Nb2Mo4Co7 (R3m, #160) was studied in r2SCAN meta-GGA (remark: doubtful), where its average volume per atom equals 13.2 Å³ per atom. RuCuAl2 (Cmmm) (-0.5% biaxial strain in the (100) plane) was studied in PET-MAD-S 1.6 (machine-learned potential), where its average volume per atom equals 13.0 Å³ per atom. TaV2CN2 (Amm2, #38) was studied in MACE-MPA-0 (machine-learned potential), where its average volume per atom equals 9.7 Å³ per atom. Within GFN1-xTB (tight binding), SnGe6C (P3m1, #156) is found to have an average volume per atom of 21.8 Å³ per atom. GaScO3 (Cm, #8) was studied in DFT (PBEsol), where its average volume per atom equals 11.2 Å³ per atom. In experiments on unstrained NiCl2 (R-3m), the volume is 20.31 Å³/atom (diffraction). CdCl2-type NiCl2 (R-3m) (-1% biaxial strain in the (0001) plane) was studied in rev-vdW-DF2, where its average volume per atom equals 19.2 Å³ per atom. Cd3ZnTe4 (Cm, #8) was studied in DFT (PBE), where its average volume per atom equals 34.2 Å³ per atom. Hf2Rh3Zn3 (P4mm, #99) (+1.5% biaxial strain in the (001) plane) was studied in DFT (PBE), where its average volume per atom equals 16.1 Å³ per atom. Experimentally, Mn (I-43m) at ambient pressure has a volume of 12.21 Å³/atom (298 K, diffraction). hexagonal close-packed manganese (at 6 GPa) was studied in PET-OMat-S (machine-learned potential), where its average volume per atom equals 10.4 Å³ per atom. HfNb3N4 (Imm2, #44) (+2% biaxial strain in the (100) plane) was studied in DFT (PBEsol), where its average volume per atom equals 10.9 Å³ per atom. Within PBE+D3(BJ), TiSnS4 (P3m1, #156) (+2% biaxial strain in the (0001) plane) is found to have an average volume per atom of 21.2 Å³ per atom. Experimentally, AuSn (P63/mmc) has a volume of 22.35 Å³/atom (diffraction). δ-AuSn (P63/mmc) was studied in DFT (PBEsol), where its average volume per atom equals 22.6 Å³ per atom. Within DFT (PBE), Sn8S2Se3Te3 (Pmm2, #25) is found to have an average volume per atom of 29.7 Å³ per atom. Sc2InGaO6 (P-6m2) was studied in DFT (PBEsol), where its average volume per atom equals 11.9 Å³ per atom. In experiments on unstrained CdS (P63mc), the volume is 25.12 Å³/atom (diffraction). Within Stillinger-Weber (force field), greenockite (cadmium sulfide) (-1.6% biaxial strain in the (0001) plane) is found to have an average volume per atom of 24.2 Å³ per atom. Within DFT (PBEsol), LaYTa2O8 (C2, #5) (-0.8% biaxial strain in the (100) plane) is found to have an average volume per atom of 12.7 Å³ per atom. Within DFT (PBEsol), LiTiTe2 (P-3m1) is found to have an average volume per atom of 22.3 Å³ per atom. Within PET-OMat-S (machine-learned potential), Zr8C3N5 (C2/m, #12) (C2/m order with 54% unlike pairs) is found to have an average volume per atom of 12.5 Å³ per atom. In experiments on GeZrO4 (I41/a), the volume is 10.41 Å³/atom (diffraction). GeZrO4 (P-4m2) was studied in MACE-MPA-0 (machine-learned potential), where its average volume per atom equals 11.0 Å³ per atom. Experiment gives Ba2YNbO6 (Fm-3m) a volume of 14.99 Å³/atom (diffraction). Within DFT (PBE), Ba2YNbO6 (P4/mmm) (P4/mmm order with 67% unlike pairs) is found to have an average volume per atom of 15.5 Å³ per atom. SnSi2CGe2 (Imm2, #44) was studied in DFT-LDA, where its average volume per atom equals 18.6 Å³ per atom. Within SevenNet-0 (machine-learned potential), HfMoTi2O8 (Cmm2, #35) is found to have an average volume per atom of 11.6 Å³ per atom. Within PET-MAD-S 1.6 (machine-learned potential), SnSi3C2Ge2 (P3m1, #156) is found to have an average volume per atom of 16.9 Å³ per atom. Within DFT (PBEsol), ZnAl4 (Ccce, #68) is found to have an average volume per atom of 17.4 Å³ per atom. In2GaAlSbAs3 (Cm, #8) (-1.5% uniaxial strain along [100]) was studied in PET-OMat-S (machine-learned potential), where its average volume per atom equals 28.0 Å³ per atom. GeSiO4 (I41md, #109) (-0.5% biaxial strain in the (001) plane) was studied in CHGNet 0.3.0 (machine-learned potential), where its average volume per atom equals 8.8 Å³ per atom. Within DFT (PBE), ZrMoSe5 (Pm, #6) (at 2.5 GPa) (remark: doubtful: the cells may differ in a second way, such as a distortion that only some of them made, so their differences needn't come from the stated change) is found to have an average volume per atom of 25.1 Å³ per atom. Within DFT (PBE), Ti2V2Si3Ge (Pmm2) (-1.5% uniaxial strain along [001]) is found to have an average volume per atom of 14.3 Å³ per atom. WTa2 (P-3m1) was studied in DFT (PBE), where its average volume per atom equals 17.5 Å³ per atom. Within r2SCAN meta-GGA, Al3PAsSb (P3m1, #156) is found to have an average volume per atom of 24.1 Å³ per atom. SnGeSb4Te8 (C2/m, #12) was studied in DFT (PBE), where its average volume per atom equals 31.1 Å³ per atom. Within DFT (PBEsol), GeSi3 (C2/m, #12) is found to have an average volume per atom of 20.8 Å³ per atom.